Computed values

According to MACE-MPA-0 (machine-learned potential), Cu3Ag2Ru [P3m1] (under biaxial strain of +2.4% in the (0001) plane) has an average volume per atom of 14.9 Å³ per atom.
According to r²SCAN+rVV10, Mo3Se2S2Te2 [Cm] (at 3 GPa) has an average volume per atom of 20.1 Å³ per atom.
At the DFT (r2SCAN) level, PtNiLa2O6 [P2_1/c] (FM) shows an average volume per atom of 12.5 Å³ per atom.
According to DFT (r2SCAN), PbTeO3 [P21/c] has an average volume per atom of 18.2 Å³ per atom. Experiment gives PbTeO3 (C2/c) a volume of 17.46 Å³/atom (295 K, diffraction).
At the DFT (r2SCAN) level, ordered HfTe0.75Se1.25 [Pm] shows an average volume per atom of 27.9 Å³ per atom.
At the SCAN+rVV10 level, NiPt2Fe [P2/m] shows an average volume per atom of 13.2 Å³ per atom.
At the CHGNet 0.3.0 (machine-learned potential) level, AlPd3Ag5 [Imm2] (under biaxial strain of +1.2% in the (010) plane) shows an average volume per atom of 16.9 Å³ per atom.
At the DFT (r2SCAN) level, AcRuCoO6 [P-31m] shows an average volume per atom of 13.2 Å³ per atom.